wurtzite aluminum antimonide (P6₃mc) by r2SCAN+D3(BJ) -> average volume per atom 29.1 Å3/atom [expt.: AlSb (F-43m): volume = 28.86 Å³/atom (diffraction)]
SrAlSn (P6₃/mmc) by PBEsol -> average volume per atom 27.7 Å3/atom
B3P2As (Cm) by MACE-MPA-0 (machine-learned potential) -> average volume per atom 12.5 Å3/atom
TiWAl2 (Pmmm) by PET-OMat-S (machine-learned potential) -> average volume per atom 15.7 Å3/atom
Mo₂GaC MAX phase (P6₃/mmc) by PBE -> average volume per atom 13.4 Å3/atom
Al2O2Se (I4/mmm) by LDA -> average volume per atom 12.0 Å3/atom
MoSeS (P-3m1), -0.5% uniaxial strain along [11-20] by r2SCAN+D3(BJ) -> average volume per atom 19.1 Å3/atom
tantalum phosphide (P6̄m2), biaxially strained by -1.5% in the (112̄0) plane by r2SCAN -> average volume per atom 15.5 Å3/atom
vuorelainenite (MnV₂O₄) by PBEsol (remark: not the ground state) -> average volume per atom 10.6 Å3/atom [expt.: volume = 11.04 Å³/atom (diffraction)]
Pb₂GeSiO₈ (I4̄) by r2SCAN -> average volume per atom 11.0 Å3/atom
wurtzite CdTe (P63mc), started as Cmc21 by r2SCAN -> average volume per atom 35.3 Å3/atom [expt.: CdTe (F-43m): volume = 34.01 Å³/atom (diffraction)]
RuCo₅ (P3̄m1) by PBE -> average volume per atom 11.5 Å3/atom
Al4PAs2Sb (Amm2) by PBE -> average volume per atom 24.4 Å3/atom
C15 YFe₂, biaxially strained by -3% in the (111) plane by PBE -> average volume per atom 15.5 Å3/atom
antifluorite diiridium phosphide by r2SCAN -> average volume per atom 14.3 Å3/atom [expt.: volume = 14.19 Å³/atom (diffraction)]
RbLaSn₂O₆ (I4̄2m) by PBEsol -> average volume per atom 13.5 Å3/atom